{"formula": "D019 Mn3Ga", "sg": "P63/mmc", "xc": "r2SCAN meta-GGA", "mean atomic volume [Å^3/atom]": 14.5}
{"formula": "ZrInAl", "sg": "I41/amd", "xc": "r2SCAN meta-GGA", "mean atomic volume [Å^3/atom]": 19.9}
{"formula": "C5N6", "sg": "P3221, No. 154", "xc": "r2SCAN meta-GGA", "mean atomic volume [Å^3/atom]": 15.0, "expt.": "volume 14.31 Å³/atom (150 K, diffraction)"}
{"formula": "Ba2NbO(PO4)2F", "sg": "P21", "xc": "r2SCAN meta-GGA", "mean atomic volume [Å^3/atom]": 15.4}
{"formula": "vanadium rhenium carbide V2ReC", "sg": "Cmcm, No. 63", "xc": "r2SCAN meta-GGA", "mean atomic volume [Å^3/atom]": 11.6}
{"formula": "Na3HfNbSi3O12", "sg": "Cc, No. 9", "xc": "r2SCAN+rVV10", "mean atomic volume [Å^3/atom]": 12.9}
{"formula": "Ta4Nb3Co6", "sg": "R-3m", "xc": "r2SCAN meta-GGA", "mean atomic volume [Å^3/atom]": 14.3}
{"formula": "Sc-Nb-Al compound ScNb2Al4", "sg": "I4/mmm, No. 139", "xc": "r2SCAN meta-GGA", "mean atomic volume [Å^3/atom]": 17.8}
{"formula": "lanthanum boride LaB12", "sg": "Fm-3m, No. 225", "xc": "r2SCAN meta-GGA", "mean atomic volume [Å^3/atom]": 8.5}
{"formula": "Ni2MnGa", "sg": "P4/mmm", "xc": "r2SCAN meta-GGA", "mean atomic volume [Å^3/atom]": 12.1}
{"formula": "Pt-Cu-Sn compound Pt2CuSn", "sg": "P4/mmm, No. 123", "xc": "r2SCAN meta-GGA", "mean atomic volume [Å^3/atom]": 15.6}
{"formula": "Ca-Cu-Ga compound Ca2CuGa", "sg": "Pmc21, No. 26", "xc": "r2SCAN+rVV10", "mean atomic volume [Å^3/atom]": 24.9}
{"formula": "strontium copper gallium oxide Sr7Cu16GaO24", "sg": "P1, No. 1", "xc": "r2SCAN+U", "mean atomic volume [Å^3/atom]": 13.0}
{"formula": "lithium titanium vanadium oxide LiTiVO4", "sg": "P43, No. 78", "xc": "r2SCAN+U", "mean atomic volume [Å^3/atom]": 10.4}
{"formula": "Ag24P7NSe32", "sg": "Cm, No. 8", "xc": "r2SCANh", "mean atomic volume [Å^3/atom]": 24.1}
{"formula": "ordered Hf0.5Zr0.5", "sg": "P4/mmm, No. 123", "case": "non-spin-polarized", "xc": "r2SCAN meta-GGA", "mean atomic volume [Å^3/atom]": 22.8}
{"formula": "MgAg2Zn", "sg": "Fm-3m", "xc": "r2SCAN+rVV10", "mean atomic volume [Å^3/atom]": 16.3, "expt.": "volume 16.78 Å³/atom (diffraction)"}
{"formula": "calcium chromium ruthenium oxide Ca24CrRu5O36", "sg": "P-3, No. 147", "xc": "r2SCAN meta-GGA", "mean atomic volume [Å^3/atom]": 12.6}
{"formula": "niobium antimonide NbSb2", "sg": "C2/m, No. 12", "xc": "HSE06 hybrid DFT", "mean atomic volume [Å^3/atom]": 22.4, "expt.": "volume 22.35 Å³/atom (diffraction)"}
{"formula": "silver tin arsenide AgSn2As3", "sg": "Cc, No. 9", "xc": "r2SCAN meta-GGA", "mean atomic volume [Å^3/atom]": 27.8}
{"formula": "GeSb2Te4", "sg": "R3m, No. 160", "xc": "vdW-DF-cx", "mean atomic volume [Å^3/atom]": 30.3}
{"formula": "silver manganese oxide AgMn4O8", "sg": "I4/m, No. 87", "xc": "r2SCAN meta-GGA", "mean atomic volume [Å^3/atom]": 10.3}
{"formula": "CsSbI4", "sg": "C2/c, No. 15", "xc": "r2SCAN+rVV10", "mean atomic volume [Å^3/atom]": 47.3}
{"formula": "potassium zinc arsenide K2Zn5As4", "sg": "Cmcm, No. 63", "xc": "r2SCAN meta-GGA", "mean atomic volume [Å^3/atom]": 21.5, "expt.": "volume 21.57 Å³/atom (173 K, diffraction)"}
{"formula": "Sc4TiCo5", "sg": "P4/mmm", "case": "no spin", "xc": "r2SCAN+rVV10", "mean atomic volume [Å^3/atom]": 14.3}
{"formula": "ordered Sc0.25Ga0.75N", "sg": "Cm, No. 8", "xc": "HSE06 hybrid DFT", "mean atomic volume [Å^3/atom]": 12.1}
{"formula": "rhodium copper antimonide Rh2CuSb", "sg": "Fm-3m, No. 225", "xc": "r2SCAN+rVV10", "mean atomic volume [Å^3/atom]": 14.5}
{"formula": "copper cadmium gallium sulfide CuCdGaS3", "sg": "Cm, No. 8", "xc": "r2SCAN meta-GGA", "mean atomic volume [Å^3/atom]": 20.7}
{"formula": "tungsten iridium boride WIrB4", "sg": "P-6m2, No. 187", "xc": "r2SCAN meta-GGA", "mean atomic volume [Å^3/atom]": 9.4}
{"formula": "tantalum molybdenum boride TaMoB", "sg": "Cmcm, No. 63", "xc": "r2SCAN meta-GGA", "mean atomic volume [Å^3/atom]": 12.8}
{"formula": "scandium bismuth telluride Sc3Bi2Te", "sg": "Cmcm, No. 63", "xc": "r2SCAN+rVV10", "mean atomic volume [Å^3/atom]": 26.7}
{"formula": "GdMoO4F", "sg": "P21/c, No. 14", "xc": "r2SCAN+U", "mean atomic volume [Å^3/atom]": 14.5}